## YTe3 (yttrium telluride) (Cmcm)
rVV10 results
a: 4.387 Å
lattice constant b: 26.071 Å
cell length c: 4.389 Å

## alpha-quartz GeO2 (P3121)
r²SCAN+rVV10 results
energy of cohesion: 5.05 eV per atom
experiment: cohesive energy = 4.9094 eV per atom (hexagonal, 0 K)

## Na2Ti2As2O (I4/mmm)
r²SCANh results
a: 4.062 Å
cell length c: 15.207 Å
experiment: a = 4.079, c = 15.316 Å (anti-K2NiF4 type, 280 K, powder neutron diffraction)

## Sb2O3 (Fd-3m)
SCAN results
a: 11.248 Å
experiment: a = 11.152 Å (diffraction)

## CeCu2Si2 (cerium copper silicide) (I4/mmm)
BLYP results
cell volume per atom: 17.5 Å³/atom
experiment: volume = 16.59 Å³/atom (198 K, diffraction)

## natrotantite (Na2Ta4O11)
LDA results
calculated E_g^dir: 3.68 eV
experiment: smallest direct gap = 4.5 eV (powder, UV-vis diffuse reflectance)

## CrF2 (chromium fluoride) (P21/c)
LDA results
a: 3.518 Å
lattice constant b: 4.489 Å
cell length c: 5.361 Å
beta: 120.97 degrees
experiment: a = 3.505 Å (diffraction cell quoted from ICSD 31827, on the paper's own axes)

## CdO (Fm-3m)
GGA-PBE results
cell volume per atom: 13.5 Å³/atom
experiment: volume = 12.95 Å³/atom (diffraction)

## AgIO3 (Pca21)
MS2 results
formation enthalpy: -0.30 eV per atom
experiment: formation enthalpy = -171.1 kJ/mol (298 K)

## Ce3Pd3Bi4 intermetallic (I-43d)
r²SCAN+D4 results
a: 10.063 Å
experiment: a = 10.058 Å (cubic Y3Sb4Au3 type, XRD)

## FeTe2O5Br (P21/c)
B3LYP results
a: 13.903 Å
lattice constant b: 6.702 Å
cell length c: 14.893 Å
beta: 107.10 degrees

## Cs (Im-3m)
PBE+D3 results
a: 6.034 Å
experiment: a = 6.05 Å (bcc)